Simulation summary

formula & space group & case & method & remark & result & experiment \\
\hline
ordered Sc0.25In0.25Al0.5N & #10 & neutral missing scandium atom (v_{Sc}), 32-atom supercell & GGA-PBEsol & doubtful & net spin magnetic moment per cell 1.005 μ_B & - \\
ordered NiSn0.125Ge0.125Si0.75 & #38 & - & MACE-MPA-0 (machine-learned potential) & doubtful: it relaxed to a cell whose proportions differ from the given one's by over 8% & atomic volume 12.4 A^3/atom & - \\
Cs2 Se1 & #62 & (001) slab, t_film = 5.3 Å & r²SCAN & - & EA 0.60 eV & - \\
NiAs-type AlAs & - & - & GGA-PBEsol & - & atomic volume 18.1 A^3/atom & AlAs (F-43m): volume = 22.67 Å³/atom (diffraction) \\